At the LDA level, ordered CdSe0.5Te0.5 (space group No. 156) shows a B_0 of 53 GPa.
According to SevenNet-l3i5+D3(BJ) (machine-learned potential), CuAgI2 (space group No. 156) has a B_0 of 36 GPa.
According to PBEsol, rock-salt ZrN (space group Fm-3m) has a B_0 of 270 GPa. In experiments on ZrN (Fm-3m), the bulk modulus is 216 GPa (single crystal, from measured single-crystal elastic constants).
According to PET-OMat-S (machine-learned potential), Cd4Co3 (space group No. 12) has a B_0 of 82 GPa.
According to PET-OMat-S (machine-learned potential), ZnSiN2 (space group R-3m) has a B_0 of 221 GPa.
According to PBEsol, AlB2-type VB2 (space group P6/mmm) has a B_0 of 299 GPa. Experimentally, it has a bulk modulus of 322 GPa.
At the SevenNet-l3i5 (machine-learned potential) level, AlY4N5 (space group No. 166) shows a B_0 of 167 GPa.
According to PBEsol, Al2Sr (space group No. 227) (at the lattice parameters of BaAl2) has a B_0 of 38 GPa.
At the EAM (force field) level, MoAl5 (space group P6322) shows a B_0 of 66 GPa.
At the PET-OMat-S (machine-learned potential) level, In2NiCu2Ag3 (space group No. 38) shows a B_0 of 97 GPa.
At the r²SCAN level, CdTe shows a B_0 of 41 GPa. Experimentally, it has a bulk modulus of 42.4 GPa.
At the MACE-MPA-0 (machine-learned potential) level, cubic ZrBaO3 shows a B_0 of 150 GPa.
According to PET-OMat-S (machine-learned potential), HgAsSe2 (space group No. 166) has a B_0 of 52 GPa.
At the PET-OMat-S (machine-learned potential) level, Bi3Sr2Na5 (space group No. 139) shows a B_0 of 17 GPa.
At the LDA level, Ga2PAs (space group P-4m2) (on the lattice of Al2PAs) shows a B_0 of 78 GPa.
At the PET-OMat-S (machine-learned potential) level, Mg6N2PSb (space group No. 123) shows a B_0 of 83 GPa.